Crystal & Space group & Case & Functional & Remark & Result & observed \\
\hline
CaAgZnSi2 & I-4m2 & - & DFT-PBEsol & - & theoretical band gap 0.0 eV & - \\
orthorhombic Nb$_{4}$Pt & No. 69 & - & DFT-HSE06 & - & density of states within about 0.2 eV of the Fermi level 0.875 states/eV per atom & - \\
rhombohedral ordered Cd$_{0.2}$Hg$_{0.8}$Se$_{0.2}$Te$_{0.8}$ & No. 160 & +1.5% (11-20) biaxial strain & SevenNet-l3i5 (machine-learned potential) & - & lowest optical phonon at the zone centre (negative if imaginary) 16.71 cm⁻¹ & - \\
HfZrIn & P4/nmm & -2.4% biaxial strain in the (110) plane & r2SCAN+SOC & - & density of states within about 0.2 eV of the Fermi level 0.778 states/eV per atom & - \\
trigonal Al$_{6}$P$_{2}$AsSb$_{3}$ & No. 156 & - & AM05 & - & theoretical band gap 0.3 eV & - \\
rhombohedral CsTlO$_{2}$ & No. 166 & - & DFT-r2SCAN & - & lowest optical phonon at the zone centre (negative if imaginary) 51.92 cm⁻¹; mean electronic relative permittivity 5.114; long-wavelength refractive index (mean over directions) 2.261 & - \\
tetragonal TaVCrRu & No. 99 & - & MACE-MPA-0 (machine-learned potential) & without LO-TO splitting & highest zone-center phonon frequency 283 cm⁻¹ & - \\
Sc2AlF9 & P-3m1 & - & DFT-PBEsol & - & volume 15 Å³ per atom & - \\
hexagonal HfSi$_{2}$ & No. 180 & - & DFT-r2SCAN & - & volume 16 Å³ per atom & HfSi2 (Cmcm): volume = 16.23 Å³/atom (diffraction) \\
orthorhombic ScGeSe$_{3}$ & No. 36 & (010) plane strained biaxially by +1%, remaining dimensions unchanged & rev-vdW-DF2 & - & density of states within about 0.2 eV of the Fermi level 0.281 states/eV per atom & - \\
orthorhombic CuSbS & No. 62 & - & DFT-PBEsol & - & lowest optical phonon at the zone centre (negative if imaginary) 24.06 cm⁻¹ & - \\
rhombohedral MgSc$_{2}$GeO$_{6}$ & No. 146 & - & vdW-DF-C09 & doubtful: it includes the strain energy of another functional's geometry & formation energy -3.2 eV per atom & - \\
rhombohedral ordered Rb$_{0.5}$K$_{0.5}$Ba$_{0.5}$Sr$_{0.5}$I$_{3}$ & No. 146 & - & DFT-r2SCAN & - & lowest optical phonon at the zone centre (negative if imaginary) 28.31 cm⁻¹; mean electronic relative permittivity 2.885; long-wavelength refractive index (mean over directions) 1.698; birefringence (extraordinary less ordinary index) -0.004 & - \\
orthorhombic ordered GaAs$_{0.75}$Sb$_{0.25}$ & No. 38 & lattice parameters set to In$_{4}$As$_{3}$Sb values & DFT-r2SCAN & - & mean distance to the nearest neighbour 2.652 Å; mean distance from the Ga site to its 4 nearest neighbours 2.697 Å & - \\
h-BN & P63/mmc & at 6 GPa & HSE06+BSE & - & binding energy of the lowest direct exciton 0.581 eV; energy of the lowest bright exciton 5.337 eV; refractive index at 589 nm with excitons 2.251 & BN (3-coordinated, P63/mmc) at ambient pressure: refractive index = 1.952 (at 589 nm, mean over crystal directions); BN (hexagonal, P63/mmc) at ambient pressure: exciton binding energy = 130 meV \\
CdTe & - & - & PET-OMAD-S (machine-learned potential) & - & shear modulus (Hill average) 13.66 GPa; Young's modulus (Hill average) 36.88 GPa; elastic constant C11 51.67 GPa; elastic constant C12 35.43 GPa; elastic constant C44 19.36 GPa; Poisson's ratio (Hill average) 0.349 & shear modulus = 14 GPa (polycrystal, 298 K), Young's modulus = 38.4 GPa, C11 = 53.5 GPa (cubic), C12 = 36.81 GPa (zincblende, 298 K), C44 = 20.95 GPa (zincblende, 77 K), Poisson's ratio = 0.41 (zincblende) \\